r2SCAN+rVV10 run on PbSnSSe (space group Cm, No. 8), substitutional arsenic on the selenium site (next to 2 Pb and 3 Sn), 1/6 substitution finished: lattice parameter a = 14.49 Å, b-axis lattice constant = 4.108 Å, c-axis length = 8.743 Å, average distance from the impurity site to the 5 nearest atoms = 2.916 Å, relative change in volume per atom = -1.064 %
DFT-HSE06 run on BaI₂O₆ (space group C2/c, No. 15), substitutional nitrogen on the oxygen site (site 3 of 3), 1/24 substitution finished: lattice parameter a = 12.52 Å, b-axis lattice constant = 8.256 Å, c-axis length = 8.405 Å, mean dopant–nearest-neighbour distance = 1.911 Å, relative change in volume per atom = -0.106 %
DFT-r2SCAN run on Sr₂CaCu₂ (space group P4/mbm, No. 127) finished: lattice parameter a = 8.105 Å, c-axis length = 4.570 Å
DFT-r2SCAN run on TlCu₂InCl₆ (space group R-3, No. 148), substitutional aluminum on the indium site, 1/4 substitution finished: lattice parameter a = 6.616 Å, c-axis length = 21.47 Å, average distance from the impurity site to the 6 nearest atoms = 2.348 Å, relative change in volume per atom = -2.083 %
DFT-r2SCAN run on Au4Cu3In (space group Fmmm) (remark: doubtful: the k-mesh, or the interpolation on it, may be too coarse) finished: lattice parameter a = 5.958 Å, b-axis lattice constant = 6.000 Å, c-axis length = 14.11 Å
DFT-HSE06 run on Sr3Ga3Ge2NbO14 (space group P321), Co substituting for Ga, 1 in 6 finished: lattice parameter a = 8.392 Å, c-axis length = 5.125 Å, average distance from the impurity site to the 4 nearest atoms = 1.879 Å, relative change in volume per atom = -0.108 %
DFT-r2SCAN run on CaLaGaSi (space group Amm2, No. 38) finished: lattice parameter a = 4.095 Å, b-axis lattice constant = 4.558 Å, c-axis length = 11.15 Å
DFT-r2SCAN run on Rb₂MgCl₂I₂ (space group I4/mmm, No. 139), substitutional sulfur on the iodine site, 1/10 substitution finished: lattice parameter a = 5.129 Å, c-axis length = 18.00 Å, mean dopant–nearest-neighbour distance = 2.494 Å, relative change in volume per atom = -0.883 %
DFT-r2SCAN run on Mg₂Ni₃As (space group R-3m, No. 166), substitutional zinc on the nickel site, 1/12 substitution finished: lattice parameter a = 5.005 Å, c-axis length = 11.35 Å, average distance from the impurity site to the 12 nearest atoms = 2.686 Å, relative change in volume per atom = 1.859 %
DFT-r2SCAN run on SnTaO3 (space group C2), As substituting for O (site 3 of 3), 5.56% As finished: lattice parameter a = 5.475 Å, b-axis lattice constant = 9.377 Å, c-axis length = 7.083 Å, average distance from the impurity site to the 2 nearest atoms = 2.744 Å, relative change in volume per atom = 6.944 %
DFT-r2SCAN run on TiNb₃S₆ (space group P6₃22, No. 182) finished: lattice parameter a = 5.788 Å, c-axis length = 12.50 Å; vs measured: a = 5.743, c = 12.416 Å (single crystal, single-crystal X-ray diffraction)
DFT-r2SCAN run on KRh2P2 (space group I4/mmm) finished: lattice parameter a = 3.900 Å, c-axis length = 13.13 Å, crystal density = 5.102 g/cm^3, average nearest-neighbor distance ⟨dNN⟩ = 2.544 Å, shortest interatomic distance d_min = 2.326 Å; vs measured: a = 3.884 Å
DFT-r2SCAN run on FePt₆Ni₅ (space group Cmmm, No. 65) finished: lattice parameter a = 3.836 Å, b-axis lattice constant = 11.49 Å, c-axis length = 7.211 Å
rev-vdW-DF2 run on ZrNI (space group P4/nmm, No. 129) finished: lattice parameter a = 3.792 Å, c-axis length = 9.168 Å, crystal density = 5.848 g/cm^3, average nearest-neighbor distance ⟨dNN⟩ = 2.533 Å, avg. distance from Zr to its 4 NNs = 2.132 Å; vs measured: ZrNI (FeOCl type, Pmmn): density 5.31 g/cm³ (X-ray density, X-ray powder diffraction)
DFT-r2SCAN run on LaPtI, substitutional sulfur on the iodine site in a sheet, 1/8 substitution finished: lattice parameter a = 4.467 Å, out-of-plane distance between the outermost atoms = 8.131 Å, average distance from the impurity site to the 3 nearest atoms = 2.792 Å, relative change in area per atom = 2.109 %
DFT-HSE06 run on KBr₃ (space group R-3m, No. 166) finished: lattice parameter a = 5.346 Å, c-axis length = 23.35 Å, crystal density = 2.403 g/cm^3, average nearest-neighbor distance ⟨dNN⟩ = 2.745 Å, shortest interatomic distance d_min = 2.536 Å